Computed values

formula & space group & system & experimental value & method & remark & result \\
\hline
RbTlSc$_{2}$Te$_{4}$ & P$\bar{6}$m2 & - & - & DFT (r2SCAN) & - & hole mass (harmonic mean over directions) 0.454 m_e; shear modulus (Hill average) 20.01 GPa; Young's modulus (Hill average) 50.23 GPa; elastic constant C11 59.45 GPa; elastic constant C12 21.07 GPa \\
Fe$_{2}$Co$_{9}$Pd & P3m1 & uniaxially strained by +2% along [0001] & - & EAM (force field) & - & volume 11.7 Å³/atom \\
CuPN$_{2}$ & I$\bar{4}$2d & - & - & DFT (LDA) & - & calculated smallest direct gap 2.167 eV \\
Sb$_{4}$Se$_{3}$ & R$\bar{3}$m & biaxial ε$_{∥}$ = -1.5%, (0001) plane & - & rev-vdW-DF2 & - & lattice constant a 4.104 Å; lattice constant c 40.23 Å; density 6.146 g/cm³; mean distance to the nearest neighbour 2.873 Å; shortest distance from Sb to its first shell of neighbours 2.833 Å; longest distance from Sb to its first shell of neighbours 3.004 Å \\
SnGeSi$_{2}$O$_{8}$ & Pm & - & - & rigid-ion Morse (force field) & - & lowest optical phonon at the zone centre (negative if imaginary) -99.73 cm⁻¹ \\
HfO$_{2}$ & Pa$\bar{3}$ & fixed PtO$_{2}$ cell & - & MS2 & - & hole mass (harmonic mean over directions) 0.921 m_e; median energy of the optical transitions 9.449 eV \\
Ag$_{2}$ZnSiSSe$_{3}$ & Cc & - & - & DFT (PBEsol) & - & volume 22.7 Å³/atom \\
Ag$_{2}$Se & P$\bar{3}$m1 & - & - & hybrid DFT (HSE06) & - & density of states within about 0.2 eV of the Fermi level 0.078 states/eV per atom \\
HfMnC & P-62m & - & - & DFT (r2SCAN) & - & density of states within about 0.2 eV of the Fermi level 0.437 states/eV per atom \\
TiPtNiCd & I$\bar{4}$m2 & - & - & SevenNet-0 (machine-learned potential) & doubtful: it relaxed to a cell whose proportions differ from the given one's by over 8% & volume 15.6 Å³/atom \\
Mg$_{2}$Al & P2$_{1}$/m & - & - & OFR2 & - & density of states within about 0.2 eV of the Fermi level 0.437 states/eV per atom; energy relative to the C2/c structure 11.09 meV/atom \\
Cd8S6TeSe & Pm & - & - & N12-SX & - & calculated band gap 1.11 eV \\
YIn$_{3}$Ge$_{4}$O$_{14}$ & R$\bar{3}$m & - & - & MACE-MPA-0 (machine-learned potential) & - & bulk modulus 188 GPa \\
PbSnSe2 & Amm2 & +1% uniaxial strain along [010] & - & rev-vdW-DF2 & - & energy relative to the unstrained cell 0.420 meV/atom; uniaxial stress, positive in tension 0.574 GPa \\
SNF & P-421c & - & - & evGW0@r²SCAN & - & onset of strong absorption (10 per μm) 6.848 eV; reflectance at 589 nm 7.557 %; refractive index at 589 nm 1.758; extinction coefficient at 589 nm 0.000; refractive index at 193 nm 2.179; extinction coefficient at 193 nm 0.001 \\
C$_{7}$H$_{12}$Cl$_{6}$N$_{6}$O$_{6}$ & C2 & under 2 GPa pressure & - & rVV10 & without LO-TO splitting & top optical phonon 3584 cm-1 \\
NO2 & P21/c & - & - & r²SCAN+rVV10 & doubtful & mean electron mass 3.92 m_e \\
Sc$_{2}$Te$_{2}$Se & Immm & - & - & DFT (PBEsol) & - & density of states within about 0.2 eV of the Fermi level 0.094 states/eV per atom; shear modulus (Hill average) 28.04 GPa; Young's modulus (Hill average) 69.51 GPa; Poisson's ratio (Hill average) 0.239; longitudinal speed of sound in a polycrystal 3.922 km/s; transverse speed of sound in a polycrystal 2.296 km/s \\
Hf$_{4}$GaGeC$_{2}$ & P$\bar{6}$m2 & - & - & LAK & - & density of states within about 0.2 eV of the Fermi level 0.317 states/eV per atom \\
YRu & P63/mmc & - & - & DFT (PBEsol) & - & volume 22.3 Å³/atom \\
KFeSe$_{2}$ & C2/c & biaxial ε$_{∥}$ = -1.5%, (001) plane & unstrained KFeSe2 (C2/c): ordered moment = 3 μB (powder, for Fe, neutron diffraction) & AM05 & - & largest spin moment on one atom 2.954 μB \\
Hf$_{6}$Co$_{4}$Cu$_{5}$Au & Amm2 & - & - & hybrid DFT (HSE06) & - & density of states within about 0.4 eV of the Fermi level 0.397 states/eV per atom \\
ScIrNiGe$_{2}$ & I$\bar{4}$m2 & - & - & SevenNet-0 (machine-learned potential) & - & lowest optical phonon at the zone centre (negative if imaginary) -31.45 cm⁻¹ \\
TiCu3 & Pm-3m & - & - & DFT (PBEsol) & - & elastic constant C44 65.68 GPa; largest spin moment on one atom 0.597 μB; Poisson's ratio (Hill average) 0.389 \\
monoclinic Bi4SeSTe4 & C2/m, No. 12 & C2/m order with 100% unlike pairs & - & PET-MAD-S 1.6+D3(BJ) (machine-learned potential) & - & shear modulus (Hill average) 15.83 GPa; Young's modulus (Hill average) 40.39 GPa; highest zone-centre vibration of the computed cell 210.3 cm⁻¹; energy relative to the Pm order 0.194 meV/atom; Poisson's ratio (Hill average) 0.276 \\
Co$_{2}$NiAl$_{2}$ & R3m & - & - & DFT (r2SCAN) & - & calculated band gap 0.00 eV \\
TiMo$_{15}$ & Pm$\bar{3}$m & - & - & DFT (PBEsol) & - & calculated band gap 0.00 eV \\
BaMg$_{2}$LaMn & P4/mmm & - & - & AM05 & - & volume 29.0 Å³/atom \\
BaCO$_{3}$ & R32 & - & BaCO3 (Pnma): volume = 15.23 Å³/atom (298 K, diffraction) & vdW-DF-cx & - & volume 16.9 Å³/atom \\
CsKGa2Pb2 & P4mm & - & - & DFT (PBEsol) & - & volume 33.9 Å³/atom \\
V$_{2}$Cr$_{3}$Fe & R$\bar{3}$m & - & - & MACE-MPA-0 (machine-learned potential) & without LO-TO splitting & top optical phonon 296 cm-1 \\
ZrTi$_{2}$Pd$_{5}$ & I4/mmm & - & - & DFT (r2SCAN) & - & energy of formation -0.66 eV/atom \\